DFT results

At the mBEEF level, Ga substituting for Zn (site 2 of 3) in Sr2Zn4InAl3 (C222) (1 in 12) shows an electronic DOS in a window of about ±0.4 eV centered on the Fermi energy of 0.343 states/eV per atom. According to HSE06, the (1 1 0) surface plane of Ba2LaRhO6 (barium lanthanum rhodium oxide) (Fm-3m) (6.0 Å film) has a VBM depth below vacuum of 4.48 eV. According to optB88-vdW, the (110) surface of V3AsN (Cmcm) (5.9 Å film) has an electronic DOS in a window of about ±0.2 eV centered on the Fermi energy of 0.838 states/eV per atom. According to GGA-PBEsol, MnCo2Fe3 (P-3m1) has a total magnetic moment per atom of 2.07 μB per atom. According to r²SCAN, AlGeO3 (10-10) (P-31m) (12.6 Å film) has a VBM depth below vacuum of 6.87 eV. At the r²SCAN level, a neutral Be vacancy in Be2Hf (P6/mmm) (36-atom cell) shows an electronic DOS in a window of about ±0.4 eV centered on the Fermi energy of 0.488 states/eV per atom. According to BEEF-vdW, scheelite GdVO4 (0 0 1) (11.3 Å film) has a total magnetic moment per atom of 1.17 μB per atom. According to LDA, a neutral vacant scandium site (site 2 of 4) in Sc3ZrO (scandium zirconium oxide) (Cm) (30-atom cell) has an electronic DOS in a window of about ±0.4 eV centered on the Fermi energy of 1.100 states/eV per atom. At the vdW-DF-C09 level, La5Bi4Sb (Immm) (remark: doubtful: it includes the strain energy of another functional's geometry) shows a ΔHf of -1.08 eV per atom. Experiment gives CdZn3Se4 (alloy, F-43m) a band gap of 2.46 eV (film, 15 K, photoluminescence). At the GW (G0W0 from HSE06) level, CdZn3Se4 (cadmium zinc selenide) (P-4m2) shows a computed widest band gap in the vicinity of the Fermi level of 2.341 eV and a computed occupied-unoccupied gap of 2.341 eV. According to AM05, NaLiBeGeSe4 (I-4) has a computed VBM–CBM gap of 2.07 eV. According to HSE12s, intermetallic Ag3Sn4 (0 0 1) (C2/m) (11.1 Å film) has a computed VBM–CBM gap of 0.00 eV. At the r²SCAN level, the (1 0 0) surface plane of VGe2 (vanadium germanide) (I4/mmm) (6.5 Å film) shows a WF of 4.55 eV. According to optB88-vdW, scandium-site indium (12-fold site) in Sc3AsTe (P2_1/m) (1 in 18) (remark: doubtful: it includes the strain energy of another functional's geometry) has a substitution energy E_sub of 0.71 eV. According to MACE-MPA-0 (machine-learned potential), B7N5P2 (R3m) has a ΔHf of -0.61 eV per atom. According to GGA-PBEsol, Cu2HgSnSeS3 (Cm) has a mixing enthalpy with respect to I-42m Cu2HgSnSe4 and I-42m Cu2HgSnS4 of 2.193 meV/atom.